{"compound": "TaWIr3Co3", "space_group": "#38", "system": "at 20 GPa", "method": "DFT (PBEsol)", "atomic volume [Å3/atom]": 12.4}
{"compound": "ordered Ti1.5Hf1.5C2", "space_group": "#156", "method": "HSE03", "calculated band gap Eg [eV]": 0.00}
{"compound": "Co4Si", "space_group": "I4/m", "system": "no spin", "method": "PBEsol+SOC", "remark": "doubtful: it includes the strain energy of another functional's geometry", "total energy with respect to the ferromagnetically initialised solution [meV per Co atom]": -11.44}
{"compound": "Sc3Fe2Cu6Ni", "space_group": "#166", "method": "DFT (PBEsol)", "calculated band gap Eg [eV]": 0.00}
{"compound": "Pb3STe2", "space_group": "#71", "system": "+3% biaxial strain in the (010) plane, other dimensions held", "method": "mTASK", "hole effective mass mh* harmonically averaged over directions [m_0]": 0.166}
{"compound": "LiAgGeN2", "space_group": "#115", "method": "DFT (PBEsol)", "elastic constant C33 [GPa]": 155.0, "elastic constant C44 [GPa]": 38.35, "Poisson's ratio (Voigt–Reuss–Hill average)": 0.285, "longitudinal sound velocity vl (polycrystalline) [km s⁻¹]": 5.614, "transverse acoustic velocity vT in polycrystalline form [km s⁻¹]": 3.080, "elastic-constant Debye temperature TD [K]": 448.4}
{"compound": "Be2Cd3SSe4", "space_group": "#119", "system": "on the lattice of Be2Zn3SSe4", "method": "DFT (PBEsol)", "me* [m_0]": 0.14}
{"compound": "Ti8C2N3", "space_group": "#12", "system": "-0.75% biaxial strain in the (001) plane", "method": "TM", "density of states N(E) averaged over approximately EF ± 0.4 eV [states/eV per atom]": 0.507}
{"compound": "TiNi5", "space_group": "F-43m", "method": "SOGGA", "E_f [eV atom⁻¹]": -0.24}
{"compound": "Co7Ag", "space_group": "Fm-3m", "method": "PBEsol+SOC", "density of states N(E) averaged over approximately EF ± 0.2 eV [states/eV per atom]": 1.334, "highest spin moment of any atom [μ_B]": 1.707, "max. abs. orbital moment on a single atom [μ_B]": 0.086}
{"compound": "HfPt2Se4Te2", "space_group": "#8", "system": "+1% biaxial strain in the (001) plane", "method": "rev-vdW-DF2", "density of states N(E) averaged over approximately EF ± 0.2 eV [states/eV per atom]": 0.235, "strain energy per atom [meV/atom]": 1.408, "average of the two in-plane principal stresses (tension taken as positive) [GPa]": 1.052}
{"compound": "Cu5Zn2Ga", "space_group": "#139", "method": "DFT (r2SCAN)", "atomic volume [Å3/atom]": 12.3}
{"compound": "PbSb2O6-type NiSb2O6", "method": "hybrid DFT (HSE06)", "calculated band gap Eg [eV]": 3.14, "observed": "NiSb2O6 (tetragonal trirutile, P42/mnm): band gap 3.2 eV (powder, nanostructure, UV-vis absorption)"}
{"compound": "NiCuAl2", "space_group": "#67", "method": "DFT (LDA)", "remark": "doubtful: it includes the strain energy of another functional's geometry", "E_f [eV atom⁻¹]": -0.40}
{"compound": "In5AlP3Sb3", "space_group": "#38", "system": "+2.4% uniaxial strain along [010]", "method": "hybrid DFT (HSE06)", "density of states N(E) averaged over approximately EF ± 0.4 eV [states/eV per atom]": 0.301, "strain energy per atom [meV/atom]": 4.784, "uniaxial stress σ (positive in tension) [GPa]": 2.655}
{"compound": "Ta3Fe2Au", "space_group": "#123", "method": "DFT (PBEsol)", "density of states N(E) averaged over approximately EF ± 0.2 eV [states/eV per atom]": 0.933, "GH [GPa]": 80.38, "aggregate Young's modulus Y (VRH) [GPa]": 216.5, "elastic constant C11 [GPa]": 376.9, "elastic constant C12 [GPa]": 146.6, "elastic constant C13 [GPa]": 185.8}
{"compound": "V6MoFe", "space_group": "#123", "system": "+0.8% biaxial strain in the (001) plane", "method": "DFT (PBEsol)", "density of states N(E) averaged over approximately EF ± 0.2 eV [states/eV per atom]": 0.991, "strain energy per atom [meV/atom]": 1.970, "average of the two in-plane principal stresses (tension taken as positive) [GPa]": 2.986}
{"compound": "MgIr2CoC", "space_group": "P4/mmm", "method": "SevenNet-l3i5 (machine-learned potential)", "atomic volume [Å3/atom]": 12.8}
{"compound": "Ca2SrUO6", "space_group": "#148", "method": "PBEsol+U+D4", "atomic volume [Å3/atom]": 15.4}
{"compound": "RuRh4Ni", "space_group": "#38", "method": "SevenNet-l3i5 (machine-learned potential)", "B0 [GPa]": 238}
{"compound": "C2H6Cl5TaTe", "space_group": "#36", "system": "at 1 GPa", "method": "rVV10", "lowest zone-centre optic mode frequency (negative when imaginary) [cm⁻¹]": 16.53}
{"compound": "In4AlN4Sb", "space_group": "R3m", "system": "+1% biaxial strain in the (0001) plane", "method": "PET-MAD-S 1.6 (machine-learned potential)", "strain energy per atom [meV/atom]": 2.295, "average of the two in-plane principal stresses (tension taken as positive) [GPa]": 2.112}
{"compound": "LuGe3", "space_group": "#63", "method": "DFT (PBEsol)", "B0 [GPa]": 85}
{"compound": "ordered Fe2Si1.5Ge1.5", "space_group": "#21", "method": "DFT (r2SCAN)", "atomic volume [Å3/atom]": 12.5}